We ran r2SCAN+rVV10 on Cu2GaAlO4 in P-3m1 (remark: without LO-TO splitting) and found that its highest Γ-point phonon frequency is 801 1/cm. As measured, unstrained Sb (R-3m) has a highest zone-centre phonon of 155.8 cm⁻¹ (single crystal, 7 K, femtosecond pump-probe reflectivity). We ran PBEsol on rhombohedral Sb in R-3m (+2.25% biaxial strain in the (0001) plane) (remark: without LO-TO splitting) and found that its highest Γ-point phonon frequency is 129 1/cm. We ran PET-OMat-S (machine-learned potential) on Ni2AgSn in Fm-3m (remark: without LO-TO splitting) and found that its highest Γ-point phonon frequency is 198 1/cm. We ran r2SCAN on FeSi-type RuSi in P2_13 (+0.75% biaxial strain in the (001) plane) (remark: without LO-TO splitting) and found that its highest Γ-point phonon frequency is 443 1/cm. In the lab, Te (P3121) shows a highest zone-centre phonon of 141 cm⁻¹ (Raman at room temperature). When trigonal Te in P3121 is calculated with PBE+D3(BJ) (remark: without LO-TO splitting), the highest Γ-point phonon frequency is 127 1/cm. When RbBiF6 in R-3 is calculated with r2SCAN (remark: without LO-TO splitting), the highest Γ-point phonon frequency is 553 1/cm. When CuGaCl4 in P2/m is calculated with PET-OMAD-S+D3(BJ) (machine-learned potential) (remark: without LO-TO splitting), the highest Γ-point phonon frequency is 310 1/cm. When H2Hg2SiO5 in Imm2 is calculated with MACE-MPA-0 (machine-learned potential) (remark: doubtful: it relaxed to a cell whose proportions differ from the given one's by over 8%; without LO-TO splitting), the highest Γ-point phonon frequency is 3586 1/cm. When RuNiSi4 in P4/mmm is calculated with MACE-MPA-0 (machine-learned potential) (remark: doubtful: it relaxed to a cell whose proportions differ from the given one's by over 8%; without LO-TO splitting), the highest Γ-point phonon frequency is 394 1/cm. We ran PBE on TaVN2 in Pmm2 (remark: without LO-TO splitting) and found that its highest Γ-point phonon frequency is 628 1/cm. We ran EAM (force field) on Fe2PtPd in P4/mmm (remark: without LO-TO splitting) and found that its highest Γ-point phonon frequency is 240 1/cm. We ran WC on GaAl2As3 in P3m1 (+2.4% biaxial strain in the (0001) plane) (remark: without LO-TO splitting) and found that its highest Γ-point phonon frequency is 363 1/cm. Experimentally, unstrained InSe (gamma (layered), R3m) has a highest zone-centre phonon of 227 cm⁻¹ (Raman). When γ-InSe in R3m (+1% biaxial strain in the (0001) plane) is calculated with LDA (remark: without LO-TO splitting), the highest Γ-point phonon frequency is 226 1/cm. When HfZrGeO6 in P3m1 is calculated with CHGNet 0.3.0 (machine-learned potential) (remark: without LO-TO splitting), the highest Γ-point phonon frequency is 606 1/cm. When Ba3HfTi2O9 in P-3m1 is calculated with MACE-MPA-0 (machine-learned potential) (remark: without LO-TO splitting), the highest Γ-point phonon frequency is 745 1/cm. When LaLuO3 in P21/m is calculated with PBEsol (remark: without LO-TO splitting), the highest Γ-point phonon frequency is 555 1/cm. When a sheet of TaMoSe4 (+3% uniaxial strain in its plane, at right angles to a shortest lattice vector) is calculated with r2SCAN (remark: without LO-TO splitting), the highest Γ-point phonon frequency is 301 1/cm. In experiments on unstrained CuGaSe2 (I-42d), the highest zone-centre phonon is 257 cm⁻¹ (polarised infrared reflectivity). When chalcopyrite CuGaSe2 (-1.5% biaxial strain in the (001) plane) is calculated with PET-OMAD-S+D3(BJ) (machine-learned potential) (remark: without LO-TO splitting), the highest Γ-point phonon frequency is 259 1/cm. When K2Sr8Si3S5 in Fmm2 is calculated with SevenNet-l3i5 (machine-learned potential) (remark: without LO-TO splitting), the highest Γ-point phonon frequency is 396 1/cm. We ran CHGNet 0.3.0 (machine-learned potential) on L12 AuAg3 in Pm-3m (on the lattice of MgAg3) (remark: without LO-TO splitting) and found that its highest Γ-point phonon frequency is 111 1/cm. When Zn2NCl in P3m1 (+2% biaxial strain in the (0001) plane) is calculated with LDA (remark: without LO-TO splitting), the highest Γ-point phonon frequency is 627 1/cm. We ran MACE-MPA-0 (machine-learned potential) on Na3CuCl4 in P-43m (remark: without LO-TO splitting) and found that its highest Γ-point phonon frequency is 194 1/cm. As measured, unstrained Sr3P2O8 (R-3m) has a highest zone-centre phonon of 1071 cm⁻¹ (powder, Raman). When palmierite-type Sr3P2O8 (+0.8% biaxial strain in the (0001) plane) is calculated with LDA (remark: without LO-TO splitting), the highest Γ-point phonon frequency is 1053 1/cm. When YAlSi2O7 in C2 is calculated with MACE-MPA-0 (machine-learned potential) (remark: without LO-TO splitting), the highest Γ-point phonon frequency is 950 1/cm. We ran r2SCAN on RuPt in P4/mmm (-0.8% biaxial strain in the (001) plane) (remark: without LO-TO splitting) and found that its highest Γ-point phonon frequency is 207 1/cm. We ran PET-OMat-S (machine-learned potential) on TiWNbC2 in R3m (remark: without LO-TO splitting) and found that its highest Γ-point phonon frequency is 618 1/cm. We ran r2SCAN on rock-salt TiC in Fm-3m (remark: without LO-TO splitting) and found that its highest Γ-point phonon frequency is 508 1/cm. When ordered W0.5Mo0.5S2 in P-6m2 (-1% uniaxial strain along [11-20]) is calculated with PET-OMAD-S+D3(BJ) (machine-learned potential) (remark: without LO-TO splitting), the highest Γ-point phonon frequency is 471 1/cm. We ran LDA on perovskite CsCdF3 (remark: without LO-TO splitting) and found that its highest Γ-point phonon frequency is 413 1/cm. Experimentally, ZrO2 (monoclinic, P21/c) has a highest zone-centre phonon of 753 cm⁻¹ (powder, Raman spectroscopy). When rutile-type ZrO2 is calculated with PBE (remark: without LO-TO splitting), the highest Γ-point phonon frequency is 749 1/cm. When Sn2Si3C4Ge in Cm is calculated with SevenNet-l3i5 (machine-learned potential) (remark: without LO-TO splitting), the highest Γ-point phonon frequency is 928 1/cm. Measurements on InS (Pnnm) find a highest zone-centre phonon of 317.6 cm⁻¹ (single crystal, 300 K, Raman scattering). We ran r2SCAN+SOC on InS in I4/mcm (remark: without LO-TO splitting) and found that its highest Γ-point phonon frequency is 339 1/cm.